Task: estimate the DFT-r2SCAN result for rhombohedral ScRbO$_{2}$ in R$\bar{3}$m.
Answer: atomic volume 14.8 Å³/atom
In the lab, ScRbO2 (P63/mmc) shows a volume of 14.63 Å³/atom (diffraction).

Q: What does PET-MAD-S 1.6+D3(BJ) (machine-learned potential) give for tetragonal strontium thioaluminate in I422?
A: The polycrystalline shear modulus in the Voigt-Reuss-Hill approximation is 27.84 GPa, the VRH-averaged elastic modulus E is 68.64 GPa, the elastic modulus C$_{11}$ is 67.07 GPa, the elastic modulus C$_{12}$ is 24.87 GPa, the elastic modulus C$_{13}$ is 20.38 GPa and the elastic modulus C$_{33}$ is 134.0 GPa.

Task: estimate the HSE12s+SOC result for trigonal MgCaPt$_{2}$Al$_{2}$ in P$\bar{3}$m1.
Answer: density of states within about 0.2 eV of the Fermi energy 0.319 states/eV per atom

Task: estimate the MACE-MPA-0 (machine-learned potential) result for TaPd2Pt in P4/mmm (remark: without LO-TO splitting).
Answer: highest Γ-point phonon frequency 208 cm⁻¹

Q: What does DFT-r2SCAN give for orthorhombic RbKPdBr$_{4}$ in Pmmm (sheared by +1.12% between the [001] and [100] axes)?
A: The nearest-neighbor distance averaged over all atoms is 2.745 Å, the d$_{min}$(Rb–first shell) is 3.500 Å and the maximum first-shell bond length around rubidium is 3.524 Å.

Task: estimate the DFT-PBEsol result for AuCdAs in P3m1.
Answer: density of states within about 0.2 eV of the Fermi energy 0.411 states/eV per atom, average band velocity magnitude at E$_{F}$ 8.323 10⁵ m/s, elastic modulus C$_{11}$ 86.38 GPa, elastic modulus C$_{12}$ 76.37 GPa, elastic modulus C$_{13}$ 65.36 GPa and elastic modulus C$_{33}$ 74.41 GPa

Task: estimate the PET-MAD-S 1.6 (machine-learned potential) result for rhombohedral Ir$_{2}$Zn$_{3}$ in R$\bar{3}$m (remark: without LO-TO splitting).
Answer: highest Γ-point phonon frequency 216 cm⁻¹

Q: What does DFT-HSE06 give for K2Cs2SSe in P4mm?
A: The calculated minimum direct band gap is 2.646 eV and the median photon energy of the optical transitions is 6.407 eV.